First-principles data

Ba3Zr2S7 in P42/mnm; vdW-DF3-opt2; lattice parameter a: 7.081 Å; c: 25.223 Å; vs measured: a = 7.071, c = 25.418 Å (n=2 Ruddlesden-Popper, tetragonal, single crystal, 100 K, single-crystal X-ray diffraction)
CoSn-type PbRh; PBE0; lattice parameter a: 5.673 Å; c: 4.447 Å; vs measured: a = 5.678, c = 4.428 Å (CoSn type, X-ray diffraction)
intermetallic LaAl in Cmcm; BLYP; lattice parameter a: 9.652 Å; b-axis length: 7.880 Å; c: 5.911 Å
iridium sulfide (IrS2) in Pnma; revTPSS; lattice parameter a: 19.895 Å; b-axis length: 3.578 Å; c: 5.640 Å; vs measured: a = 19.791, b = 3.567, c = 5.624 Å (diffraction, on the paper's own axes)